The (11-20) surface of CdZnSe2 in P3m1 (6.1 Å film) was studied in HSE06@PBE, where its calculated band gap equals 2.93 eV. When bulk CdZnSe2 (alloy, F-43m) is measured, the band gap is 2.1 eV (experimental value quoted from Adachi's 2009 compilation).
ordered Ti₀.₅Zr₀.₅O₂ in P2₁/c, monoclinic was studied in DFT-LDA, where its calculated band gap equals 2.14 eV. Experiment gives Ti0.5Zr0.5O2 (alloy, Pbcn) a band gap of 3.65 eV (diffuse reflectance at room temperature).
Within HSE06@PBE, a 2D form of Li1 O2 Sb1 in P4mm, tetragonal (2 ML) is found to have a calculated band gap of 2.66 eV.
The (0001) face of hexagonal diamond (carbon) (6.2-Å-thick slab passivated with hydrogen) was studied in non-SCC DFTB+LJ (tight binding), where its calculated band gap equals 8.52 eV. In the lab, bulk C (diamond, Fd-3m) shows a band gap of 5.5 eV (298 K).
H1 Se1 Y1 in P6̄m2, hexagonal was studied in LAK, where its calculated band gap equals 2.31 eV.
Al2 As3 Ga1 In1 P1 in Amm2, orthorhombic was studied in GW (G0W0 from PBE), where its calculated band gap equals 1.26 eV.
Nb1 O10 Ta2 V1 in Pm, monoclinic was studied in GGA-PBEsol (remark: doubtful: the cell isn't fully relaxed), where its calculated band gap equals 1.60 eV.
β-Ga2Se3 in Cc was studied in HSE06@PBE, where its calculated band gap equals 1.80 eV. In the lab, it shows a band gap of 1.96 eV (β, 300 K, indirect, electroabsorption).